Within PET-OMat-S (machine-learned potential), trigonal ordered HgS0.5Se0.5 (P3m1) (remark: without LO-TO splitting) is found to have a highest Γ-point phonon frequency of 223 1/cm. MnSn2 (I4/mcm) was studied in DFT-r2SCAN, where its density of electronic states g(E) within roughly 0.2 eV on either side of the Fermi level equals 0.633 states/eV per atom, its spin polarisation near the Fermi level equals -36.97 % and its maximum spin magnetic moment on a single atom equals 3.652 μB. Experiment gives it an ordered moment of 2.3 μB (tetragonal, for Mn, neutron diffraction). L12 MnZn3 (Pm-3m) (spins antiparallel between neighbouring (001) planes) was studied in DFT-PBE, where its cell volume per atom equals 13.8 Å³/atom. Experiment gives MnZn3 (Pm-3m) a volume of 14.38 Å³/atom (diffraction). Within MACE-MPA-0 (machine-learned potential), an isolated sheet of TaMoSeTe3 (+0.5% in-plane uniaxial strain perpendicular to the shortest lattice vector) is found to have a strain energy per atom of 0.169 meV atom⁻¹ and a σ2D (uniaxial, tensile positive) of 0.294 N/m. InGa3P3As (Amm2) was studied in GFN1-xTB (tight binding), where its cell volume per atom equals 23.4 Å³/atom. Within DFT-PBEsol, cubic AuGa2 (Fm-3m) (cell parameters taken from AuAl2) is found to have a mean nearest-neighbor separation of 2.599 Å and a mean Ga-site bond distance (CN = 4) of 2.599 Å. Within DFT-PBEsol, Al4P2AsSb (Pmm2) (at 6 GPa) is found to have a computed energy band gap of 0.24 eV. Within PET-OMat-S (machine-learned potential), trigonal LiAuB2Si2 (P-3m1) is found to have a frequency of the lowest Γ-point optical mode (negative values denote imaginary frequencies) of -98.97 1/cm. triclinic ordered In0.25Al0.5Ga0.25P0.75Sb0.25 (P1) was studied in DFT-PBEsol, where its hole eff. mass (directional harmonic avg.) equals 0.225 m₀. Within DFT-PBEsol, tetragonal Cu5FBr4 (I4/mmm) (at p = 9 GPa) is found to have a density of electronic states g(E) within roughly 0.2 eV on either side of the Fermi level of 0.074 states/eV per atom. GeYSbS4 (I-4m2) (at 1 GPa) was studied in PET-MAD-S 1.6 (machine-learned potential), where its cell volume per atom equals 23.0 Å³/atom. An isolated sheet of antimony(III) iodide was studied in PET-MAD-S 1.6 (machine-learned potential), where its frequency of the lowest Γ-point optical mode (negative values denote imaginary frequencies) equals 33.38 1/cm. Within PBE+D4, BN (F-43m) (-3% uniaxial strain along [111]) (remark: without LO-TO splitting) is found to have a highest Γ-point phonon frequency of 1135 1/cm. As measured, unstrained BN (F-43m) has a highest zone-centre phonon of 1054 cm⁻¹. orthorhombic Nb2S5 (Cmmm) was studied in HSEsol, where its computed energy band gap equals 0.00 eV. CrNbO4 (Cmmm) (no spin) was studied in DFT-r2SCAN (remark: doubtful: it includes the strain energy of another functional's geometry), where its energy relative to the FM-initialized state equals 2335 meV per Cr atom. Within DFT-PBE, rhombohedral ordered Ge0.6Si0.4 (R3m) is found to have a cell volume per atom of 22.3 Å³/atom. CuAl3 (Pm-3m) was studied in rSCAN (remark: doubtful: it includes the strain energy of another functional's geometry), where its relative energy E_rel (reference: P-3m1 structure) equals -4.02 meV atom⁻¹. orthorhombic ZrSi2O6 (C222) ((001) in-plane biaxial strain of +1.2%) was studied in HSE06@PBE, where its computed energy band gap equals 6.77 eV. tetragonal GdScSi4 (I-4m2) was studied in DFT-PBEsol, where its cell volume per atom equals 17.9 Å³/atom. Within DFT-HSE06, monoclinic VSnTe4 (P2/m) is found to have a maximum spin magnetic moment on a single atom of 1.770 μB. Within DFT-r2SCAN, GeSi2O6 (C222) is found to have an effective mass of electrons of 0.53 m₀. rhombohedral Sn2CGe (R3m) ((10-10) in-plane biaxial strain of -1.5%) was studied in DFT-PBE, where its cell volume per atom equals 22.5 Å³/atom. monoclinic MgCdZnO3 (P2_1) was studied in MACE-MPA-0+D3(BJ) (machine-learned potential), where its incompressibility equals 112 GPa. orthorhombic PbZrS3 (Pnma) ((010) in-plane biaxial strain of -3.6%) was studied in DFT-HSE06, where its computed energy band gap equals 2.03 eV. hcp Co (P63/mmc) was studied in revPBE, where its net magnetic moment μ equals 1.65 Bohr magnetons per atom. When it is measured, the saturation moment per atom is 1.72 μB (extrapolated to 0 K). Si7C3 (R3m) was studied in PET-OMAD-S (machine-learned potential), where its incompressibility equals 124 GPa. 6H-carborundum (P6_3mc) (P63mc (form 1) before relaxation) was studied in non-SCC DFTB (tight binding), where its relative energy E_rel (reference: Imm2 structure) equals -593.2 meV atom⁻¹. Within PET-OMat-S (machine-learned potential), tetragonal ordered SrZr0.5Ti0.5O3 (I4/m) ((110) in-plane biaxial strain of -3%) is found to have a strain energy per atom of 27.65 meV atom⁻¹ and an average in-plane stress (tensile positive) of -11.75 GPa. Within rVV10, orthorhombic ordered SnS0.5Se0.5 (Pmn2_1) is found to have a cell volume per atom of 27.4 Å³/atom. orthorhombic ZrNb2N3 (Immm) ((100) in-plane biaxial strain of -1.2%) was studied in DFT-PBE, where its a equals 3.172 Å, its cell parameter along the b axis equals 4.416 Å, its c-axis lattice parameter equals 9.488 Å, its ρ equals 7.973 g cm⁻³, its mean nearest-neighbor separation equals 2.203 Å and its shortest bond length from N to its first coordination sphere equals 2.201 Å. Within DFT (LDA), TiSiO4 (Cmmm) (remark: without LO-TO splitting) is found to have a highest Γ-point phonon frequency of 868 1/cm. orthorhombic RuCuAl4 (Cmmm) ((100) in-plane biaxial strain of +2%) was studied in DFT (LDA), where its maximum distance from Cu to its first-shell neighbors equals 3.140 Å and its strain along the (100) plane normal equals -1.719 %.